DFT results

Within r²SCAN, Ti3V2N5 (space group R-3m) (+3% uniaxial strain along [0001], other dimensions held) is found to have an avg. NN distance rNN of 2.109 Å, a shortest N–X distance (X in the first shell) of 2.102 Å and a maximum first-shell bond length around nitrogen of 2.136 Å.

Within GGA-PBEsol, SnTi2PbO6 (space group P4mm, tetragonal) (-0.75% (110) biaxial strain) is found to have a volume of 12.8 Å³/atom.

Experiment gives LiNbO3 (R3c) an optical gap of 3.83 eV (optical absorption). paraelectric lithium niobate was studied in WC, where its theoretical energy band gap equals 2.41 eV.

Pd2GeSi2 (space group I4/mmm, tetragonal) was studied in MACE-MPA-0 (machine-learned potential) (remark: doubtful: it relaxed to a cell whose proportions differ from the given one's by over 8%; without LO-TO splitting), where its highest Γ-point phonon frequency equals 416 cm^-1.

Within PBE+U, FeNaGeO4 (space group P213, cubic) is found to have a max. atomic spin moment ms of 4.250 μB.

In experiments on unstrained Al2Cu (I4/mcm), the volume is 14.96 Å³/atom (diffraction). fluorite-type Al2Cu (space group Fm-3m) (+1% biaxial strain in the (111) plane) was studied in EAM (force field), where its volume equals 15.3 Å³/atom.

Within GGA-PBE, TeSiO4 (space group Cmmm, orthorhombic) (remark: doubtful: it includes the strain energy of another functional's geometry) is found to have an E_form of -1.43 eV/atom.

Within GGA-PBE, an ultrathin sheet of germanium selenide (uniaxial strain of +2.25% parallel to the shortest primitive vector) is found to have an E_vac − E_VBM of 4.63 eV.